DFT results

Formula & Symmetry & Case & Theory & Remark & Result & experiment \\
\hline
orthorhombic NiSi$_2$ & Pnnm & - & r2SCAN & - & incompressibility 148 GPa & - \\
GaP doped to 10^18.3 cm⁻³ with zinc, grown at 950 °C in 10^−1 bar of hydrogen with the anion chemical potential a fraction 0.33 of the way from the anion-poor to the anion-rich limit, and subsequently annealed at 475 °C & - & - & VASP (PBEsol with hybrid band edges) & - & log10 of the free hole concentration p in cm⁻³ 18.16; log10 of the compensating charge density in cm⁻³ 14.85; base-10 logarithm of the equilibrium solubility in cm⁻³ 19.63; supersaturation in energy terms -0.499 eV & - \\
rhombohedral GaRhCl$_6$ & R$\bar{3}$ & no spin & r2SCAN & - & theoretical direct band gap 1.30 eV & - \\
ZnSiO$_3$ ilmenite & - & - & DD-r2SCANH with spin-orbit coupling & - & theoretical energy gap 7.52 eV & - \\
tetragonal K$_2$PbP$_4$O$_{12}$ & I$\bar{4}$ & - & r2SCAN & - & volume per atom 14.9 Å³/atom & - \\
monoclinic Li$_3$InCl$_6$ & C2/m & (11$\bar{1}$) face & r2SCAN+rVV10 & - & γ$_{surf}$ 0.27 J m⁻² & - \\
tetragonal PbHfO$_4$ & I4$_1$/a & - & r2SCAN+rVV10 & - & ρ 10.46 g/cm^3; energy relative to competing phases 45 meV/atom; cohesive energy 5.93 eV per atom & - \\
Cs3Sc2Br9 & P63/mmc & - & DD-r2SCANH with spin-orbit coupling & - & theoretical energy gap 5.54 eV & - \\
Sc2S3 & R-3c & - & r2SCAN & - & formation enthalpy -2.16 eV per atom & Sc2S3 (Fddd): formation enthalpy -2.4284 eV/atom (298 K) \\
tetragonal Sr$_3$Ge$_2$O$_7$ & I4/mmm & - & r2SCAN & - & shear modulus 96 GPa; Young's modulus 237 GPa & - \\
monoclinic HgWO$_4$ & C2/c & - & r2SCAN+D4 & - & magnetic moment 0.00 μB/atom & - \\
In4P3As on GaIn3As3Sb at −1.2% strain, cation first & - & - & HSE06 with PBE spin-orbit shift and PBE potential alignment & positive if it keeps its carrier in the second material & VBM offset 0.454 eV; conduction-band offset ΔE$_c$ 0.323 eV & - \\
orthorhombic CeRhSb & Pnma & - & r2SCAN & - & volume per atom 22.6 Å³/atom & volume 22.42 Å³/atom (293 K, diffraction) \\
cubic BaIr & Pm$\bar{3}$m & - & PBE & - & formation enthalpy 0.43 eV per atom & - \\
MgAu2I4 & I41/a & - & r2SCAN+rVV10 & - & formation enthalpy -0.48 eV per atom & - \\
tetragonal K$_2$SrBr$_4$ & I$\bar{4}$2d & - & DD-r2SCANH with spin-orbit coupling & - & theoretical energy gap 7.00 eV & - \\